{"compound": "zeta′-Au₅Sn", "system": "+3% shear, axes [0001] and [11̄00]", "measured": "unstrained Au5Sn (R32): band gap 0 eV (a metal, no gap)", "method": "hybrid DFT (HSE06)", "calculated E_gap [eV]": 0.00}
{"compound": "delafossite CuScO2", "space_group": "R-3m", "measured": "optical gap 3.88 eV (3-layer polytype, powder, UV-vis absorption spectra)", "method": "CAM-B3LYP", "calculated E_gap [eV]": 6.91}
{"compound": "NbCo intermetallic", "space_group": "R3̄m, rhombohedral", "method": "hybrid DFT (HSE06)", "calculated E_gap [eV]": 0.00}
{"compound": "orthorhombic tridymite (silicon dioxide)", "space_group": "C222₁, orthorhombic", "system": "-1% axial strain in the [100] direction", "measured": "unstrained SiO2 (α-quartz, P3121): band gap 8.9 eV", "method": "hybrid DFT (HSE06)", "calculated E_gap [eV]": 7.42}
{"compound": "neptunium nickel silicide NpNi₂Si₂", "space_group": "I4/mmm, tetragonal", "method": "HLE17", "calculated E_gap [eV]": 0.00}
{"compound": "Sc₃RuCoGa₄ intermetallic", "space_group": "P6̄, hexagonal", "method": "DFT (PBEsol)", "calculated E_gap [eV]": 0.00}
{"compound": "VCo6Ge", "space_group": "P4/mmm", "method": "optB86b-vdW+SOC", "calculated E_gap [eV]": 0.00}
{"compound": "Mn2SeTe", "space_group": "Cm", "measured": "Mn2SeTe (alloy, P63mc): band gap 2.7 eV (film, UV-visible optical transmission)", "method": "hybrid DFT (HSE06)", "calculated E_gap [eV]": 2.44}
{"compound": "Sn2GeSe3", "space_group": "C2/c", "method": "DFT (r2SCAN)", "calculated E_gap [eV]": 0.00}
{"compound": "LiCdI3", "space_group": "C2/m", "system": "+1.6% uniaxial strain along [100]", "method": "HSE06+D3", "calculated E_gap [eV]": 3.65}
{"compound": "scandium manganese germanide ScMnGe", "space_group": "P4/nmm, tetragonal", "method": "DFT-LDA", "calculated E_gap [eV]": 0.00}
{"compound": "ordered Hf₂Te₀.₅S₀.₅", "space_group": "P6̄m2, hexagonal", "system": "P6̄m2 configuration, 50% heteroatomic pairs", "method": "hybrid DFT (HSE06)", "calculated E_gap [eV]": 0.00}
{"compound": "Cd₃Hg₃SSe₅", "space_group": "Cm, monoclinic", "method": "hybrid DFT (HSE06)", "calculated E_gap [eV]": 0.65}
{"compound": "Ag₂CdSiS₃Te", "space_group": "Cm, monoclinic", "method": "HLE17", "calculated E_gap [eV]": 1.39}
{"compound": "KNaCu2TeSe", "space_group": "P-3m1", "system": "+5.4% shear strain between [11-20] and [1-100]", "method": "HSEsol", "calculated E_gap [eV]": 0.53}
{"compound": "Na₄Li₄HfTiO₈", "space_group": "P1̄, triclinic", "method": "hybrid DFT (HSE06)", "calculated E_gap [eV]": 4.47}
{"compound": "lead tetroxide (Pb₃O₄)", "space_group": "Pbam, orthorhombic", "measured": "Pb3O4 (P42/mbc): band gap 2.1 eV (powder, optical)", "method": "HSE12s", "calculated E_gap [eV]": 2.06}
{"compound": "C₁₄H₂₄Si₂", "space_group": "C2/m, monoclinic", "system": "at 0.5 gigapascals", "method": "AK13", "calculated E_gap [eV]": 5.11}
{"compound": "SnGe2SeTe2", "space_group": "Cm", "method": "DFT (r2SCAN)", "calculated E_gap [eV]": 0.51}
{"compound": "Ag₇Zn₃ intermetallic", "space_group": "C2/m, monoclinic", "system": "biaxial ε_∥ = -3%, (001) plane", "method": "hybrid DFT (HSE06)", "calculated E_gap [eV]": 0.00}
{"compound": "magnesium metagermanate ilmenite", "measured": "MgGeO3 (Pbca): optical gap 5.68 eV (polycrystal, 295 K, diffuse reflectance)", "method": "WC", "calculated E_gap [eV]": 4.08}
{"compound": "WNi₃ intermetallic", "space_group": "P6₃/mmc, hexagonal", "method": "MS1", "calculated E_gap [eV]": 0.00}
{"compound": "ordered In₀.₃₇₅Ga₀.₆₂₅As", "space_group": "R3m, rhombohedral", "system": "R3m configuration, 38% heteroatomic pairs", "method": "hybrid DFT (HSE06)", "calculated E_gap [eV]": 0.62}
{"compound": "Hf2GeSiO8", "space_group": "P2/m", "system": "on the lattice of Hf2SnSiO8", "method": "hybrid DFT (HSE06)", "calculated E_gap [eV]": 3.15}